Calculated properties

Cu2ScGaO4 (space group P-3m1), at 3 GPa
functional: GW (G0W0@PBE)
calculated direct band gap: 2.957 eV

orthorhombic Ga3 N1 P2 (space group Cmc2_1, No. 36)
functional: HSE06@PBE
calculated band gap Eg: 2.41 eV

monoclinic C3 Ge13 (space group Cm, No. 8)
functional: PET-OMat-S (machine-learned potential)
remark: without LO-TO splitting
maximum zone-center phonon frequency (no LO-TO splitting): 610 cm-1

Pb2ZrTiO6 (space group P4/mmm)
functional: DFT-PBE
remark: without LO-TO splitting
maximum zone-center phonon frequency (no LO-TO splitting): 763 cm-1

orthorhombic I2 La1 N2 Sb1 (space group Pmm2, No. 25)
functional: PBE+D3(BJ)
remark: doubtful: the average over energy may be far from the value at the Fermi level itself, and can even change the other way
electronic DOS in a window of about ±0.2 eV centered on the Fermi energy: 0.289 states/eV per atom

rhombohedral Al1 Ga2 In1 O6 (space group R3, No. 146), -1.5% biaxial strain in the (0001) plane
functional: DFT (LDA)
average electron effective mass: 0.25 m_0

CuPt-ordered GaAlAs2 (space group R3m), -0.75% uniaxial strain along [0001]
functional: DFT (LDA)
strain energy per atom: 0.527 meV per atom
tension-positive uniaxial stress: -0.985 GPa

orthorhombic Ge1 O8 Si1 Zr2 (space group Pmmm, No. 47)
functional: DFT-PBEsol
theoretical density: 5.221 g/cm3
average nearest-neighbor distance ⟨dNN⟩: 1.924 Å
a-axis lattice constant: 3.024 Å
unit-cell parameter b: 6.512 Å
c: 6.640 Å
Zr-site bond length averaged over the 6 nearest neighbours: 2.045 Å

tetragonal Fe1 K1 O6 Zr2 (space group P4/mmm, No. 123)
functional: DFT-PBEsol
theoretical density: 4.612 g/cm3
average nearest-neighbor distance ⟨dNN⟩: 2.186 Å
a-axis lattice constant: 4.047 Å
c: 8.209 Å
Fe-site bond length averaged over the 12 nearest neighbours: 2.701 Å

hexagonal Al1 B1 N2 (space group P-6m2, No. 187)
functional: rVV10
atomic volume: 12.6 Å³/atom

monoclinic C2 Ge2 Si3 Sn1 (space group Cm, No. 8), -0.5% biaxial strain in the (010) plane
functional: PET-OMAD-S (machine-learned potential)
strain energy per atom: -0.212 meV per atom
half-trace of the in-plane stress tensor (compression negative): -0.605 GPa

GeBiGaTe4 (space group P2)
functional: DFT (LDA)
atomic volume: 30.8 Å³/atom

orthorhombic Al1 In1 P1 Sb1 (space group Pmm2, No. 25)
functional: SCAN
remark: doubtful: it includes the strain energy of another functional's geometry
heat of formation: -0.29 eV per atom

orthorhombic Al1 B2 Fe2 (space group Cmmm, No. 65), +1.6% biaxial strain in the (001) plane
functional: DFT-r2SCAN
electronic DOS in a window of about ±0.2 eV centered on the Fermi energy: 0.160 states/eV per atom
spin polarisation of the electronic states near the Fermi level: 47.82 %
largest local spin magnetic moment μ_spin: 1.610 Bohr magnetons
lab value: unstrained Al1 B2 Fe2 (Cmmm): ordered moment 1.19 μB (powder, for Fe, 2 K, saturation magnetization per Fe atom)

monoclinic Cu1 F4 Li2 (space group P2_1/c, No. 14)
functional: DFT-PBE
calculated band gap Eg: 1.21 eV

trigonal C2 Si1 Ti1 (space group P3m1, No. 156), +2% biaxial strain in the (0001) plane
functional: DFT-PBEsol
perpendicular strain ε⊥ along the (0001) normal: -1.290 %